DFT results

| Formula | Space group | System | Theory | Remark | Result | lab value |
|---|---|---|---|---|---|---|
| Ru1 Ti3 | Fm3̄m | - | TPSS | - | calculated E_gap 0.00 eV | - |
| Ni2 Si1 Y2 | Immm | - | r²SCAN | - | mean density of states in a window of roughly ±0.2 eV centred on E_F 0.678 states/eV per atom | - |
| Al2 Nb1 O8 Ta1 | Cm | (100) biaxial strain, ε = -1% | r²SCAN | - | maximum first-shell Nb–neighbour separation r_max 2.286 angstrom; strain component in the direction normal to (100) 0.915 % | - |
| Ni1 Ti2 | I4/mcm | - | PBEsol | - | mean density of states in a window of roughly ±0.2 eV centred on E_F 1.509 states/eV per atom; C11 173.3 GPa; C12 177.9 GPa; C13 107.2 GPa; C33 228.2 GPa; C44 6.85 GPa | - |
| Cr3 Cu1 | Cmmm | - | r²SCAN | - | formation energy from the elements 0.36 eV/atom | - |
| Pb2 S3 Sn1 | Amm2 | uniaxial strain ∥ [001]: -1.5% | optPBE-vdW | - | calculated E_gap 0.84 eV | - |
| NbRuIr2 | P4/mmm | - | optB88-vdW | doubtful: differences from other cells or methods may come from unequal k-meshes, smearings or other settings | Hill shear modulus 170.8 GPa; E_VRH 432.6 GPa; C11 452.9 GPa; C12 236.5 GPa; C13 232.4 GPa; C33 464.4 GPa | - |
| cinnabar (mercury(II) sulfide) | P3₂21 | - | rev-vdW-DF2 | - | Hill shear modulus 13.80 GPa; E_VRH 34.47 GPa; C11 38.19 GPa; C12 8.95 GPa; C13 16.68 GPa | C11 = 35 GPa (α (cinnabar)), C12 = 7.02 GPa (α (cinnabar), single crystal, constant electric field), C13 = 8.66 GPa (α (cinnabar), single crystal, constant electric field) |
| Ag1 Cu1 O3 P1 | Pc | - | PBEsol | - | density 4.700 g/cm3; average nearest-neighbour interatomic distance 1.720 angstrom; a-axis lattice constant 5.220 angstrom; cell parameter along the b axis 7.463 angstrom; unit-cell parameter c 10.12 angstrom; β (conventional cell) 116.2 degrees | - |
| CoPtSi | P4/nmm | -1.5% uniaxial strain along [001] | r²SCAN | - | a-axis lattice constant 3.597 angstrom; unit-cell parameter c 5.817 angstrom; density 12.45 g/cm3; average nearest-neighbour interatomic distance 2.285 angstrom; shortest Si nearest-neighbour distance 2.253 angstrom; maximum first-shell Si–neighbour separation r_max 2.653 angstrom | - |
| Co1 Rh1 Ta1 Zn1 | F4̄3m | - | WC | - | mean density of states in a window of roughly ±0.2 eV centred on E_F 0.833 states/eV per atom; average v_F 2.557 10⁵ m/s | - |
| Co6 Fe4 Pd5 Pt1 | P1̄ | - | EAM (force field) | - | Hill shear modulus 49.51 GPa; E_VRH 135.9 GPa; Poisson's ratio from the Hill-averaged bulk and shear moduli 0.373; longitudinal acoustic velocity (polycrystalline average) 4.777 km/s; transverse elastic wave velocity in the polycrystal 2.152 km/s; elastic Debye temperature θ_D 310.0 K | - |
| Ni1 Sn2 U1 | P4/nmm | - | PBEsol | not the ground state | mean density of states in a window of roughly ±0.2 eV centred on E_F 1.781 states/eV per atom; spin polarization near the Fermi level 46.50 %; Hill shear modulus 43.64 GPa; E_VRH 113.3 GPa; C11 153.0 GPa; C12 97.39 GPa | - |
| TiNb2Mo | Immm | - | MACE-MPA-0 (machine-learned potential) | - | minimum optical phonon frequency ω_min at the Γ point (imaginary modes negative) 152.0 1/cm | - |
| AgGaTe₂ (silver gallium ditelluride) | I4̄2d | uniaxial strain ∥ [110]: -1% | PBEsol | doubtful: the gap is so narrow that the bands may be inverted | harmonic mean of the directional hole effective masses 0.082 mₑ | - |
| β-CuCNS | R3m | uniaxial strain ∥ [112̄0]: -1.6% | HSE06 | - | calculated E_gap 3.56 eV | unstrained CuCNS (beta, hexagonal (rhombohedral), R3m): band gap = 3.6 eV (powder, UV-visible absorption) |
| ordered Ta₀.₅Nb₀.₅Mo₄ | P4/m | (100) biaxial strain, ε = +1% | PBEsol | - | mean density of states in a window of roughly ±0.2 eV centred on E_F 0.510 states/eV per atom; energy relative to the unstrained structure 3.857 meV atom⁻¹; average in-plane stress (σ_xx + σ_yy)/2 (tensile > 0) 4.131 GPa | - |
| C20H8F2Mn2O8S2 | P-1 | - | r²SCAN+rVV10 | - | bulk elastic modulus 12 GPa | - |
| Al2 As3 In2 P1 | Cmm2 | (001) biaxial strain, ε = +1.5% | mBEEF | - | volume per atom 25.2 Å³/atom | - |
| Co5 Ir1 | C2/m | - | LDA | - | calculated E_gap 0.00 eV | - |
| Hg1 Rb2 Se4 Sn1 | I4̄2m | - | HLE16 | - | harmonic mean of the directional hole effective masses 1.268 mₑ | - |
| Hg6 S1 Se2 Te3 | Pmm2 | - | N12 | without LO-TO splitting | highest optical phonon frequency at Γ 229 1/cm | - |
| CdAlSbS | R3m | - | r²SCAN | - | electron effective mass 0.16 mₑ | - |
| TiSe | Pnma | -1.2% biaxial strain in the (001) plane | GAM | - | mean density of states in a window of roughly ±0.2 eV centred on E_F 0.510 states/eV per atom; energy relative to the unstrained structure 3.508 meV atom⁻¹; average in-plane stress (σ_xx + σ_yy)/2 (tensile > 0) -2.143 GPa | - |
| LaTiCu2Ni2 | P-3m1 | - | HSE06 | - | calculated E_gap 0.00 eV | - |
| Hf11 Mo1 | Immm | - | r²SCAN | - | mean density of states in a window of roughly ±0.4 eV centred on E_F 1.067 states/eV per atom | - |
| In1 Mg4 Pd3 | P4/mmm | uniaxial strain ∥ [001]: +2.4% | HLE17 | - | mean density of states in a window of roughly ±0.2 eV centred on E_F 0.304 states/eV per atom | - |
| Co3 Pd5 | P4/mmm | (001) biaxial strain, ε = -3% | PBEsol | - | average in-plane stress (σ_xx + σ_yy)/2 (tensile > 0) -9.527 GPa | - |
| Ba2 N4 P1 V1 | P4mm | - | PBEsol | doubtful | formation energy from the elements -0.79 eV/atom | - |
| Ag1 Ir2 Li1 O6 | R3 | - | RPA@r²SCAN | doubtful: it includes the strain energy of another functional's geometry | formation energy from the elements -0.70 eV/atom | - |
| Y4PdAu2Zn | R-3m | - | PBEsol | - | volume per atom 21.9 Å³/atom | - |
| Fe1 Hf1 Pd6 | P4/mmm | (001) biaxial strain, ε = -2.4% | rMS-RPBEl | - | calculated E_gap 0.00 eV | - |